Calculated properties

According to LDA, Rb₂Te (space group P6₃/mmc) has an atomic volume of 38.1 Å³ per atom. According to PBE, Sn2N2S (space group P63/mmc) (remark: doubtful) has an atomic volume of 15.4 Å³ per atom. At the Stillinger-Weber (force field) level, Cd5S4Se (space group R3m) (at 2 GPa) shows an atomic volume of 24.6 Å³ per atom. Measurements on unstrained VCoSi (Pnma) find a volume of 12.23 Å³/atom (293 K, diffraction). According to PET-OMat-S+D3(BJ) (machine-learned potential), VCoSi (space group F-43m) (+3% uniaxial strain along [001]) has an atomic volume of 13.0 Å³ per atom. According to PBEsol, HfSSe (space group Cm) has an atomic volume of 23.3 Å³ per atom. According to PET-MAD-S 1.6 (machine-learned potential), Y3NbO7 (space group Cmmm) (at 10 GPa) has an atomic volume of 12.7 Å³ per atom. Measurements on GeO2 (P42/mnm) find a volume of 9.23 Å³/atom (diffraction). According to PBE, β-quartz GeO₂ (space group P6₂22) has an atomic volume of 16.8 Å³ per atom. At the PBEsol level, Li2SbVO6 (space group R-3) shows an atomic volume of 9.8 Å³ per atom. At the PBEsol level, GeO₈SiSn₂ (space group Cmmm) (at 8 GPa) shows an atomic volume of 10.0 Å³ per atom. According to PBEsol, Al6P5As (space group P-4m2) (at 4 GPa) has an atomic volume of 20.0 Å³ per atom. In the lab, unstrained HgTe (F-43m) shows a volume of 34.01 Å³/atom (diffraction). At the MACE-MPA-0 (machine-learned potential) level, coloradoite (HgTe) (+1.6% uniaxial strain along [110]) shows an atomic volume of 37.3 Å³ per atom. According to PBEsol, 2H delafossite AlAuO₂ (+0.5% biaxial strain in the (0001) plane) has an atomic volume of 11.3 Å³ per atom. At the r²SCAN level, MoTi (space group R3̄m) shows an atomic volume of 16.2 Å³ per atom. At the PBE level, Co₂GeSi (space group Pmc2₁) shows an atomic volume of 12.4 Å³ per atom. At the PET-OMAD-S (machine-learned potential) level, Cd₇S₆Se (space group R3m) (-0.5% biaxial strain in the (0001) plane) shows an atomic volume of 25.1 Å³ per atom. According to PBE, La4Se3S2O2 (space group Amm2) has an atomic volume of 25.9 Å³ per atom. At the Stillinger-Weber (force field) level, S₄SeZn₅ (space group R3m) shows an atomic volume of 20.4 Å³ per atom. According to r²SCAN, Ga₅N₆Sc (space group P3m1) has an atomic volume of 12.1 Å³ per atom. At the PET-OMAD-S+D3(BJ) (machine-learned potential) level, Al₃As₂InSb₂ (space group C2) shows an atomic volume of 26.2 Å³ per atom. At the PBEsol level, AsGa₂In₂N₃ (space group Pmm2) shows an atomic volume of 15.8 Å³ per atom. At the PBE level, O₅Pb₂W (space group C2/m) shows an atomic volume of 18.9 Å³ per atom. According to PBE, CrO₉W₂ (space group Cmmm) has an atomic volume of 14.6 Å³ per atom. At the PBE level, AlGaO₃ (space group Cm) (-0.5% biaxial strain in the (001) plane) shows an atomic volume of 10.2 Å³ per atom. At the r²SCAN level, CHfN₂Ti₂ (space group P3m1) shows an atomic volume of 10.5 Å³ per atom. According to MACE-MPA-0 (machine-learned potential), SnZn3O4 (space group Cm) has an atomic volume of 13.8 Å³ per atom. In experiments on PbAs2S4 (Pnma) at ambient pressure, the volume is 23.16 Å³/atom (diffraction). At the PET-OMat-S (machine-learned potential) level, PbAs2S4 (space group Pnma) (at 4 GPa) shows an atomic volume of 21.1 Å³ per atom. At the revTPSS level, MgPbSeTe (space group P3m1) (at 1.5 GPa) shows an atomic volume of 33.4 Å³ per atom. According to SevenNet-0 (machine-learned potential), Au₂BaMn (space group P4/mmm) has an atomic volume of 24.5 Å³ per atom. Experiment gives NaO2 (Pnnm) a volume of 13.53 Å³/atom (diffraction). According to PW91, NaO₂ (space group P4₂/mnm) has an atomic volume of 13.6 Å³ per atom. According to EAM (force field), Mo₂Ta₂W (space group I4mm) (-0.75% biaxial strain in the (001) plane) has an atomic volume of 16.4 Å³ per atom. At the vdW-DF-cx level, Ga₂Se₄Sr (space group Cccm) shows an atomic volume of 27.0 Å³ per atom. As measured, Cu2HgSe4Sn (I-42m) has a volume of 24.25 Å³/atom (diffraction). According to rSCAN, stannite Cu₂HgSe₄Sn (space group I4̄2m) has an atomic volume of 24.7 Å³ per atom.